Calculated properties

Crystal, Symmetry, Method, Remark, Result, lab value
Sc3NiPd2, No. 164, r²SCAN, -, 3d-projected local density of states at the Fermi level per eV per scandium atom 0.60; 3d-projected local density of states at the Fermi level per eV per nickel atom 0.48; 4d-projected local density of states at the Fermi level per eV per palladium atom 0.18, -
AgV2Te4, No. 141, r2SCAN+rVV10, -, magnetic moment at the Ag site -0.04 μB; magnetic moment at the V site 1.97 μB; magnetic moment at the Te site -0.13 μB, -
SrBi2Cu2O4Se2, No. 139, r2SCAN+rVV10, -, bare Drude plasma energy 2.55 eV; minimum unscreened plasma energy over polarizations 0.55 eV; lowest plasmon energy 1.47 eV; spectral width of the transmission window above the plasmon 0.25 eV; αs (opaque sample) 71 %; daylight transmittance of a 10 nm film 78 %, -
Cs2LiAl3F12, No. 166, r²SCAN, -, elastic constant C11 137 GPa; elastic constant C12 41.8 GPa; elastic constant C13 26.2 GPa; elastic constant C33 83.4 GPa; elastic constant C44 23.8 GPa; elastic constant C14 -6.3 GPa, -
YAm2O6, Immm, r²SCAN, -, average Bader charge of Y 2.27 e; average Bader charge of Am 2.41 e; average Bader charge of O -1.18 e, -
CaPdTeO6, No. 163, r²SCAN, -, energy separation between the two highest valence bands 0.00 eV, -
C7H4N4O3Zn, P21/c, r2SCAN+rVV10, -, me* (⊥ ab) 2.7 m_e; me* along a 4.2 m_e; electron m* (∥ b) 5.3 m_e, -
LaRu2PN, No. 63, r²SCAN, -, density of states at the Fermi energy 0.59 per eV per atom, -
layered perovskite Li2La2Ti3O10, -, r²SCAN, -, r²SCAN energy gap without spin-orbit interaction 2.57 eV, band gap = 3.64 eV (powder)
Y2Ir4InSn3, No. 115, r²SCAN, -, E_f -0.56 eV per atom, -
YB2C2, No. 127, r²SCAN, "metallic, and in good metals electrons carry most of the heat", electronic contribution to the thermal conductivity at 300 K (Wiedemann–Franz law) 43 W/(m·K); ratio of bulk modulus to shear modulus 1.41; longitudinal speed of sound 9.06 km s⁻¹; transverse sound velocity 5.47 km s⁻¹; average acoustic velocity 6.05 km s⁻¹; T_Debye 830 K; glass limit of κ_lat 2.4 W/(m·K), "Debye temperature = 680 K (polycrystal, calorimetric, T^3 term of the heat capacity)"
LiEuErS3, C2/m, r²SCAN, -, volume 21.5 Å³/atom, -
Na5SiAs3, No. 14, r2SCAN+SOC, -, valence-band spin splitting 0.00 meV; valence-band spin-splitting constant 0.00 eV Å; spin splitting ΔCB 0.00 meV; linear spin-splitting coefficient of the conduction band 0.00 eV Å, -
Sc3Pd2Ga7, Cmmm, r²SCAN, -, spectral reflectance R(λ) at 450 nm 55 %; spectral reflectance R(λ) at 550 nm 57 %; spectral reflectance R(λ) at 633 nm 56 %; spectral reflectance R(λ) at 650 nm 57 %, -
La2Si, No. 62, r²SCAN, -, net spin moment 0.60 μ_B/atom, -
PbCo2(HPO3)3, No. 8, r2SCAN+U, -, first-order pressure coefficient of the electronic gap 9.2 meV/GPa; theoretical band gap volume deformation potential -0.64 eV; theoretical V(∂Eg^dir/∂V) -0.57 eV; d ln M/d ln V 0.01; bulk modulus −V(∂P/∂V) 69.1 GPa, -